crystal, space group, system, experiment, functional, WF [eV]
La3Cu4Sb4, Immm, (107) surface, -, DFT (r2SCAN), 3.85
(10-14)-oriented diyttrium carbide electride surface, "R-3m, #166", -, "Y2C (R-3m): work function = 2.9 eV (polycrystal, photoelectron spectroscopy)", r2SCAN+rVV10, 2.82
(0001)-oriented EuGeZn surface, "P6_3/mmc, #194", -, -, r2SCAN+rVV10, 2.15
(1 1 2)-oriented ZnZr2 surface, "I4/mmm, #139", -, -, DFT (r2SCAN), 3.82
(2 1 1)-oriented NdPd2Si surface, "Pnma, #62", -, -, DFT (r2SCAN), 3.72
(2 1 0)-oriented HfNb4Sb4 surface, "I4/m, #87", -, -, DFT (PBEsol), 4.58
(1 0 1)-oriented L10 AuCu surface, "P4/mmm, #123", -, -, DFT (r2SCAN), 4.97
TmAuAl2, Cmcm, (131) surface, -, DFT (r2SCAN), 4.12
(1 0 2)-oriented Co4FeMn3 surface, "P4/mmm, #123", -, -, DFT (r2SCAN), 4.10
(1 1 0)-oriented Al2Nb3 surface, "P4/mbm, #127", -, -, DFT (r2SCAN), 3.61
(1 0 0)-oriented Ca3Ga11 surface, "Immm, #71", -, -, DFT (r2SCAN), 3.90
Ti3NbAl2, P-3m1, (0001) surface, -, DFT (r2SCAN), 3.45